Computed values

SCAN run on rhombohedral Au3 K1 Na2 P1 Sb1 [R3m] finished: volume = 24 Å³ per atom
rVV10 run on 3R-NbSe2 [R3m], -0.5% biaxial strain in the (0001) plane finished: volume = 23 Å³ per atom; vs measured: unstrained NbSe2 (R3m): volume 21.62 Å³/atom (diffraction)
optB88-vdW run on trigonal C3 Ti4 V2 [P31m] finished: volume = 12 Å³ per atom
DFT-PBEsol run on Cd2Zn3O5 [Imm2] finished: volume = 13 Å³ per atom
PET-OMat-S (machine-learned potential) run on trigonal C1 Cr1 Ta1 [P3m1], +0.75% biaxial strain in the (11-20) plane finished: volume = 12 Å³ per atom
r²SCAN+SOC run on orthorhombic Se1 Te2 Zn3 [Immm] finished: volume = 22 Å³ per atom
DFT-PBEsol run on triclinic Mo1 O6 Sr2 W1 [P-1] finished: volume = 12 Å³ per atom
DFT (r2SCAN) run on tetragonal C2 Si1 Ti1 [P-4m2], at 4.5 GPa finished: volume = 11 Å³ per atom
DFT (LDA) run on GeS [P3m1], +2% biaxial strain in the (0001) plane (remark: doubtful: it relaxed to a cell whose proportions differ from the given one's by over 8%) finished: volume = 21 Å³ per atom; vs measured: unstrained GeS (Pnma): volume 20.48 Å³/atom (diffraction)
hybrid DFT (HSE06) run on monoclinic Cu1 In1 Se3 Zn1 [Cm] finished: volume = 24 Å³ per atom
BEEF-vdW run on monoclinic YSi (yttrium monosilicide) [P2_1/m] finished: volume = 22 Å³ per atom
DFT (r2SCAN) run on monoclinic Al1 Ga1 In2 P4 [Cm] finished: volume = 23 Å³ per atom
hybrid DFT (HSE06) run on orthorhombic Al2 Ir6 Zn3 Zr1 [Immm], -0.75% biaxial strain in the (100) plane finished: volume = 14 Å³ per atom
DFT (r2SCAN) run on rock-salt BaTe [Fm-3m] finished: volume = 44 Å³ per atom; vs measured: volume 42.62 Å³/atom (diffraction)
hybrid DFT (HSE06) run on tetragonal Cd4 Se5 Sn1 [I4/mmm], +2% uniaxial strain along [110] finished: volume = 24 Å³ per atom
hybrid DFT (HSE06) run on Cd2HgZnTe2SeS [Pmm2] finished: volume = 30 Å³ per atom